Computed values

1. beta-RbCuC<sub>2</sub>: HSE unit-cell parameter a 4.567 Å, unit cell dimension c 4.960 Å, ρ 2.777 g/cm^3, average nearest-neighbor distance ⟨d<sub>NN</sub>⟩ 1.908 Å, smallest interatomic separation 1.242 Å; vs experiment: a = 4.461, c = 4.918 Å (diffraction)
2. MgPb<sub>2</sub>Sn<sub>2</sub>Te<sub>5</sub> (Cm, no. 8): GGA-PBEsol unit-cell parameter a 7.708 Å, lattice parameter b 4.454 Å, unit cell dimension c 18.27 Å, ρ 7.028 g/cm^3, average nearest-neighbor distance ⟨d<sub>NN</sub>⟩ 3.094 Å, mean interatomic distance between magnesium and its 6 nearest neighbouring atoms 3.012 Å
3. SrNi<sub>2</sub>Zn<sub>3</sub> (P6/mmm, no. 191), point defect Mn<sub>Ni</sub>, substituted fraction x = 1/12: r²SCAN unit-cell parameter a 5.433 Å, unit cell dimension c 3.889 Å, avg. dopant–NN distance (6 neighbors) 2.589 Å, change in average atomic volume 1.218 %
4. MgHg5SeTe5 (Cm): r²SCAN unit-cell parameter a 19.88 Å, lattice parameter b 4.604 Å, unit cell dimension c 9.187 Å, lattice angle β of the conventional cell 103.3 deg
5. Sr<sub>3</sub>Mg<sub>2</sub> (P4/mbm, no. 127): r²SCAN (remark: doubtful: the k-mesh, or the interpolation on it, may be too coarse) unit-cell parameter a 9.211 Å, unit cell dimension c 5.036 Å
6. wadsleyite (magnesium orthosilicate) (Imma, no. 74), point defect Ga<sub>Si</sub>, substituted fraction x = 1/4: HSE unit-cell parameter a 5.750 Å, lattice parameter b 11.56 Å, unit cell dimension c 8.310 Å, avg. dopant–NN distance (4 neighbors) 1.858 Å, change in average atomic volume 2.662 %
7. GaAl3PAs3 (Amm2), Pb substituting for Al (next to 4 As), 1 in 18: r²SCAN unit-cell parameter a 4.005 Å, lattice parameter b 7.996 Å, unit cell dimension c 11.31 Å, avg. dopant–NN distance (4 neighbors) 2.723 Å, change in average atomic volume 1.813 %
8. 4Hc-tantalum diselenide, point defect Ag<sub>Ta</sub> (site 1 of 2), substituted fraction x = 1/12: r²SCAN+D3(BJ) unit-cell parameter a 3.467 Å, unit cell dimension c 25.56 Å, avg. dopant–NN distance (6 neighbors) 2.741 Å, change in average atomic volume 0.826 %
9. Ba<sub>3</sub>Fe<sub>2</sub>InO<sub>9</sub> (P-3m1, no. 164), point defect Mn<sub>Fe</sub>, substituted fraction x = 1/4: r²SCAN unit-cell parameter a 5.657 Å, unit cell dimension c 6.958 Å, avg. dopant–NN distance (6 neighbors) 1.960 Å, change in average atomic volume -0.308 %
10. Hf4InC2As (P-6m2): r²SCAN unit-cell parameter a 3.369 Å, unit cell dimension c 13.62 Å, ρ 11.51 g/cm^3, average nearest-neighbor distance ⟨d<sub>NN</sub>⟩ 2.453 Å, smallest interatomic separation 2.286 Å
11. MgZn<sub>3</sub>Se<sub>2</sub>Te<sub>2</sub> (P3m1, no. 156), point defect Sb<sub>Zn</sub> (next to 1 Se and 3 Te), substituted fraction x = 1/12: r²SCAN unit-cell parameter a 4.211 Å, unit cell dimension c 14.11 Å, avg. dopant–NN distance (4 neighbors) 2.945 Å, change in average atomic volume 1.333 %
12. WP2 (Cmc21): r²SCAN unit-cell parameter a 3.184 Å, lattice parameter b 11.17 Å, unit cell dimension c 4.990 Å, ρ 9.200 g/cm^3, average nearest-neighbor distance ⟨d<sub>NN</sub>⟩ 2.267 Å, smallest interatomic separation 2.158 Å; vs experiment: a = 3.168, b = 11.165, c = 4.975 Å (295 K, X-ray diffraction, on the paper's own axes), density 9.17 g/cm³ (MoP2 type)
13. Ta<sub>3</sub>V<sub>3</sub>O<sub>13</sub> (Cm, no. 8), point defect S<sub>O</sub> (site 12 of 13), substituted fraction x = 1/26: HSE unit-cell parameter a 12.71 Å, lattice parameter b 3.889 Å, unit cell dimension c 10.20 Å, avg. dopant–NN distance (3 neighbors) 2.429 Å, change in average atomic volume 1.607 %
14. Co3Si (P63/mmc), Re substituting for Si, 1 in 6: r²SCAN unit-cell parameter a 4.918 Å, unit cell dimension c 3.933 Å, avg. dopant–NN distance (12 neighbors) 2.463 Å, change in average atomic volume 1.667 %
15. InGa<sub>5</sub>P<sub>6</sub> (Pm, no. 6): r²SCAN unit-cell parameter a 6.775 Å, lattice parameter b 3.904 Å, unit cell dimension c 9.580 Å
16. Ba<sub>2</sub>Zn<sub>4</sub>AlSn<sub>3</sub> (C222, no. 21), point defect Cu<sub>Zn</sub> (site 2 of 3), substituted fraction x = 1/12: r²SCAN unit-cell parameter a 6.565 Å, lattice parameter b 6.568 Å, unit cell dimension c 11.36 Å, avg. dopant–NN distance (4 neighbors) 2.694 Å, change in average atomic volume -0.673 %
17. PtSiSb (Pbca, no. 61): r²SCAN unit-cell parameter a 6.355 Å, lattice parameter b 6.377 Å, unit cell dimension c 11.56 Å; vs experiment: a = 6.313, b = 6.335, c = 11.395 Å (diffraction, on the paper's own axes)
18. BaAgGaGe<sub>2</sub> (I-4m2, no. 119), point defect Zn<sub>Ga</sub>, substituted fraction x = 1/5: r²SCAN unit-cell parameter a 4.618 Å, unit cell dimension c 10.65 Å, avg. dopant–NN distance (4 neighbors) 2.673 Å, change in average atomic volume -0.726 %
19. Mg<sub>3</sub>IrO<sub>6</sub> (R-3, no. 148), point defect Os<sub>Ir</sub> (site 2 of 2), substituted fraction x = 1/4: r²SCAN (remark: not the ground state) unit-cell parameter a 8.579 Å, unit cell dimension c 10.20 Å, avg. dopant–NN distance (6 neighbors) 1.891 Å, change in average atomic volume -0.013 %
20. Zr<sub>8</sub>C<sub>3</sub>N<sub>5</sub> (Cm, no. 8): r²SCAN unit-cell parameter a 5.681 Å, lattice parameter b 3.280 Å, unit cell dimension c 21.48 Å
21. MoSn<sub>3</sub>S<sub>4</sub>Te<sub>4</sub> (Cm, no. 8): r²SCAN unit-cell parameter a 13.38 Å, lattice parameter b 8.104 Å, unit cell dimension c 7.841 Å
22. Nb<sub>5</sub>W<sub>2</sub> (I4/mmm, no. 139): r²SCAN unit-cell parameter a 3.241 Å, unit cell dimension c 23.04 Å
23. In6Al2P5As3 (P1), Si substituting for Al (next to 2 As and 2 P), 1 in 4: r²SCAN unit-cell parameter a 4.172 Å, lattice parameter b 7.167 Å, unit cell dimension c 14.35 Å, avg. dopant–NN distance (4 neighbors) 2.380 Å, change in average atomic volume -0.043 %
24. TaIr (Pmma), Hf substituting for Ta (site 1 of 2), 1 in 12: r²SCAN unit-cell parameter a 13.80 Å, lattice parameter b 2.877 Å, unit cell dimension c 4.827 Å, avg. dopant–NN distance (12 neighbors) 2.854 Å, change in average atomic volume 0.696 %
25. NiCu<sub>8</sub> (I4/mmm, no. 139), point defect Li<sub>Cu</sub> (next to 10 Cu and 2 Ni), substituted fraction x = 1/24: GGA-PBEsol unit-cell parameter a 7.520 Å, unit cell dimension c 3.558 Å, avg. dopant–NN distance (12 neighbors) 2.509 Å, change in average atomic volume 0.023 %
26. Ba3Ta2O8 (R-3m), Ti substituting for Ta, 1 in 4: r²SCAN unit-cell parameter a 6.048 Å, unit cell dimension c 21.35 Å, avg. dopant–NN distance (4 neighbors) 1.815 Å, change in average atomic volume -0.824 %
27. Ca<sub>3</sub>ZnAl<sub>3</sub>Sn<sub>2</sub> (P31m, no. 157): r²SCAN unit-cell parameter a 7.343 Å, unit cell dimension c 4.475 Å
28. Mg<sub>2</sub>OS (Pmmn, no. 59), point defect Po<sub>S</sub>, substituted fraction x = 1/8: HSE unit-cell parameter a 3.606 Å, lattice parameter b 4.013 Å, unit cell dimension c 7.968 Å, avg. dopant–NN distance (7 neighbors) 2.877 Å, change in average atomic volume 4.394 %
29. Sc<sub>5</sub>CO<sub>5</sub> (C2/m, no. 12): r²SCAN unit-cell parameter a 10.04 Å, lattice parameter b 4.388 Å, unit cell dimension c 6.289 Å
30. MgCu<sub>2</sub>F<sub>8</sub> (I422, no. 97), point defect Au<sub>Cu</sub>, substituted fraction x = 1/8: HSE unit-cell parameter a 5.272 Å, unit cell dimension c 9.595 Å, avg. dopant–NN distance (4 neighbors) 1.924 Å, change in average atomic volume 2.451 %
31. Au<sub>5</sub>InGe (P4/mmm, no. 123), point defect Sn<sub>In</sub>, substituted fraction x = 1/4: r²SCAN unit-cell parameter a 4.382 Å, unit cell dimension c 6.892 Å, avg. dopant–NN distance (12 neighbors) 3.020 Å, change in average atomic volume 0.533 %
32. Ni2AgCu5 (Pmm2): r²SCAN unit-cell parameter a 2.599 Å, lattice parameter b 3.489 Å, unit cell dimension c 10.49 Å, ρ 9.482 g/cm^3, average nearest-neighbor distance ⟨d<sub>NN</sub>⟩ 2.496 Å, smallest interatomic separation 2.464 Å